Calculated properties

Ba2 Ge1 O4 [I4/mmm] by MACE-MPA-0 (machine-learned potential) (remark: without LO-TO splitting) => highest zone-center phonon frequency 510 cm⁻¹
Mg1 Ru4 Zr1 [F-43m], cell parameters taken from MgZrFe4 by PBEsol (remark: without LO-TO splitting) => highest zone-center phonon frequency 464 cm⁻¹
Mg2 Sc1 Y3 [P4/mmm], uniaxial [100] strain of +3%, laterally clamped by r²SCAN (remark: without LO-TO splitting) => highest zone-center phonon frequency 215 cm⁻¹
Na1 P1 S1 Se2 [Immm] by HSE06 (remark: without LO-TO splitting) => highest zone-center phonon frequency 541 cm⁻¹
TaWS3Se [P3m1] by r2SCAN+D3(BJ) (remark: without LO-TO splitting) => highest zone-center phonon frequency 421 cm⁻¹
In2Al3P2As3 [R3m] by PBEsol (remark: without LO-TO splitting) => highest zone-center phonon frequency 424 cm⁻¹
Ge1 Sb1 Se3 [R-3] by LDA (remark: without LO-TO splitting) => highest zone-center phonon frequency 314 cm⁻¹
Ge1 Si5 [P3m1], at 1.5 gigapascals by PBEsol (remark: without LO-TO splitting) => highest zone-center phonon frequency 506 cm⁻¹
C2 Hf1 N1 Zr2 [P-3m1] by PET-OMAD-S (machine-learned potential) (remark: without LO-TO splitting) => highest zone-center phonon frequency 637 cm⁻¹
O2 Sn1 [C2/m] by PBEsol (remark: without LO-TO splitting) => highest zone-center phonon frequency 724 cm⁻¹ [observed: O2 Sn1 (rutile (cassiterite), P42/mnm): highest zone-centre phonon 773 cm⁻¹ (Raman)]
In5AlAs3Bi3 [P3m1], -3% uniaxial strain along [11-20] by r²SCAN (remark: doubtful: differences from other cells or methods may come from unequal k-meshes, smearings or other settings; without LO-TO splitting) => highest zone-center phonon frequency 344 cm⁻¹
L12 Fe3Ga [Pm-3m], [001]–[110] shear strain: +3% by PET-OMat-S (machine-learned potential) (remark: without LO-TO splitting) => highest zone-center phonon frequency 283 cm⁻¹